{"formula": "Zn₃Hg₃S₃TeSe₂", "sg": "P31m", "xc": "AM05", "volume [Å³/atom]": 24.7}
{"formula": "Li2MnTa3O8", "sg": "R3m", "case": "+2% uniaxial strain along [0001]", "xc": "DFT (PBEsol)", "volume [Å³/atom]": 11.4}
{"formula": "B2 TiPt", "sg": "Pm3̄m", "case": "under 9 GPa", "xc": "EAM (force field)", "volume [Å³/atom]": 15.8, "measured": "TiPt (Pm-3m) at ambient pressure: volume = 16.26 Å³/atom (diffraction)"}
{"formula": "CoNi₂OF₄", "sg": "Cmc2₁", "xc": "PBE+U", "volume [Å³/atom]": 12.6}